Simulation summary

When Ho2Ni3B6 in #65 is calculated with r2SCAN meta-GGA, the cell volume per atom is 10.3 Å³ per atom. We ran r2SCAN+rVV10 on MoAl4 in #8 and found that its cell volume per atom is 15.8 Å³ per atom. We ran r2SCAN meta-GGA on CsGaO2 in #46 and found that its cell volume per atom is 17.9 Å³ per atom. When LuRh2In in Fm-3m is calculated with r2SCAN meta-GGA, the cell volume per atom is 17.3 Å³ per atom. We ran r2SCAN+rVV10 on Rb2LuInF6 in #148 and found that its cell volume per atom is 19.6 Å³ per atom. We ran r2SCAN meta-GGA on Th5Sc2Ir3 in #127 and found that its cell volume per atom is 26.6 Å³ per atom. When AuBTe2 in Ibam is calculated with r2SCAN+D4, the cell volume per atom is 24.4 Å³ per atom. When NaMgMnGe2 in #129 is calculated with r2SCAN meta-GGA, the cell volume per atom is 20.7 Å³ per atom. When RbSnBr3 in R3c is calculated with r2SCAN+rVV10, the cell volume per atom is 36.8 Å³ per atom. When TiInSnB in #164 is calculated with r2SCAN meta-GGA, the cell volume per atom is 17.6 Å³ per atom. We ran r2SCAN meta-GGA on CaCu2H4 in #123 and found that its cell volume per atom is 11.6 Å³ per atom. When Li2HfSe3 in C2/m is calculated with r2SCAN meta-GGA, the cell volume per atom is 20.5 Å³ per atom. We ran r2SCAN+rVV10 on KSi4(SeH)3Se7 in #2 and found that its cell volume per atom is 25.3 Å³ per atom. When Heusler Ru2NbGa is calculated with r2SCAN+rVV10, the cell volume per atom is 14.5 Å³ per atom. We ran r2SCAN meta-GGA on sodium borofluoride in #216 and found that its cell volume per atom is 14.2 Å³ per atom. Experiment gives NaBF4 (Cmcm) a volume of 12.11 Å³/atom (diffraction). We ran r2SCAN+rVV10 on Zr2GeAsTe2 in #115 and found that its cell volume per atom is 23.7 Å³ per atom. When YCoGe2 in #63 is calculated with r2SCAN meta-GGA, the cell volume per atom is 17.5 Å³ per atom. When lithium tetrafluoroaurate in #12 is calculated with r2SCAN meta-GGA, the cell volume per atom is 13.0 Å³ per atom. Experiment gives LiAuF4 (C2/c) a volume of 12.22 Å³/atom (diffraction). When LiBF4 in Pna21 is calculated with r2SCAN meta-GGA, the cell volume per atom is 10.6 Å³ per atom. As measured, LiBF4 (P3121) has a volume of 12.67 Å³/atom (200 K, diffraction). When KMnSb in Cmcm is calculated with r2SCAN+rVV10, the cell volume per atom is 28.4 Å³ per atom. In the lab, KMnSb (P4/nmm) shows a volume of 29.00 Å³/atom (diffraction). We ran r2SCAN+D4 on Li4SeBr2 in #160 and found that its cell volume per atom is 21.0 Å³ per atom. When VCuBe4 in #166 is calculated with r2SCAN meta-GGA, the cell volume per atom is 9.3 Å³ per atom. When HfSbTe in #129 is calculated with r2SCAN meta-GGA, the cell volume per atom is 25.1 Å³ per atom. When Ba2IrB in #14 is calculated with DFT (PBE), the cell volume per atom is 30.5 Å³ per atom. When Hg3ZrTe2Br6 in #186 (without spin polarization) is calculated with r2SCAN+rVV10, the cell volume per atom is 33.7 Å³ per atom. When Mg2Ga2O5 in #12 is calculated with r2SCAN meta-GGA, the cell volume per atom is 10.0 Å³ per atom. When LuTeCl in #59 is calculated with HSE06+D3, the cell volume per atom is 30.1 Å³ per atom. We ran r2SCAN meta-GGA on InPb3 in #166 and found that its cell volume per atom is 30.1 Å³ per atom. We ran r2SCAN meta-GGA on Na2CaTe2O8 in #3 and found that its cell volume per atom is 15.7 Å³ per atom. When Na2CaZrO4 in #1 is calculated with r2SCAN meta-GGA, the cell volume per atom is 12.8 Å³ per atom. We ran r2SCAN+rVV10 on Al2TeO6 in #162 and found that its cell volume per atom is 9.2 Å³ per atom. When Rb3RhH6 in #164 is calculated with r2SCAN meta-GGA, the cell volume per atom is 22.5 Å³ per atom.